Simulation summary

LDA gives CsI$_{6}$K$_{4}$Rb (C2/m) an orientationally averaged effective hole mass (harmonic average) of 0.844 m0.
r2SCAN gives LaLuV2O8 (I-4m2) (-2.4% biaxial strain in the (100) plane, other dimensions held) (remark: doubtful) an orientationally averaged effective hole mass (harmonic average) of 1.492 m0.
HSE06 predicts that K2NaLaF6 (I4/m) (+1.5% biaxial strain in the (001) plane) (remark: doubtful) has an orientationally averaged effective hole mass (harmonic average) of 4.756 m0.
TASK predicts that CdCu$_{2}$GeSe$_{3}$Te (Cm) has an orientationally averaged effective hole mass (harmonic average) of 0.280 m0.
PBEsol predicts that tetragonal CaO$_{3}$Ti (I4/mcm) (under uniaxial strain of -1.5% in the [001] direction) has an orientationally averaged effective hole mass (harmonic average) of 1.960 m0, an elastic strain energy of 2.732 meV per atom and a uniaxial stress (+ tensile, − compressive) of -5.147 GPa.
r2SCAN predicts that AgPt$_{2}$S$_{4}$ (P2/m) has an orientationally averaged effective hole mass (harmonic average) of 0.775 m0.
rev-vdW-DF2 gives gamma-InSe (under uniaxial strain of -1% in the [1-100] direction) (remark: doubtful: the gap is so narrow that the bands may be inverted) an orientationally averaged effective hole mass (harmonic average) of 0.074 m0. In experiments on unstrained InSe (3-layer polytype, R3m), the hole mass is 0.73 m_e (in the basal plane, photoluminescence of acceptor levels).
LDA gives F$_{2}$GeH$_{2}$ (C2/m) (remark: doubtful: it relaxed to a cell whose proportions differ from the given one's by over 8%) an orientationally averaged effective hole mass (harmonic average) of 2.267 m0.
rVV10 gives AuF$_{2}$Li (R-3m) an orientationally averaged effective hole mass (harmonic average) of 0.584 m0.
LDA predicts that CdCrI$_{6}$Tl (P312) has an orientationally averaged effective hole mass (harmonic average) of 0.674 m0, a maximum local spin moment of 2.729 μ_B, a MAE per atom (> 0 for easy axis) of -0.059 meV per atom, a volumetric magnetocrystalline anisotropy K$_{mc}$ (positive for easy axis, negative for easy plane) of -0.266 MJ/m³ and an orbital magnetic moment of the most magnetic element of 0.085 μ_B.
GAM predicts that NaZrPO5 (C2/c) (remark: doubtful) has an orientationally averaged effective hole mass (harmonic average) of 0.906 m0.
r2SCAN+rVV10 predicts that C$_{4}$Ge$_{3}$Si (P-6m2) (under uniaxial strain of -2% in the [11-20] direction) has an orientationally averaged effective hole mass (harmonic average) of 0.700 m0, an elastic strain energy of 8.661 meV per atom and a uniaxial stress (+ tensile, − compressive) of -9.106 GPa.
r2SCAN gives MgSe$_{2}$Zn (P3m1) an orientationally averaged effective hole mass (harmonic average) of 0.425 m0.
TASK gives IBr3 (P-1) an orientationally averaged effective hole mass (harmonic average) of 2.246 m0.
PBEsol predicts that CdCr$_{2}$GeO$_{6}$ (R3) (lattice parameters set to CdCr$_{2}$SnO$_{6}$ values) (remark: doubtful) has an orientationally averaged effective hole mass (harmonic average) of 3.370 m0.
r2SCAN predicts that Bi$_{2}$S$_{3}$ (P31c) ((0001)-plane biaxial strain: +1.6%, cell clamped out of plane) (remark: doubtful) has an orientationally averaged effective hole mass (harmonic average) of 1.340 m0.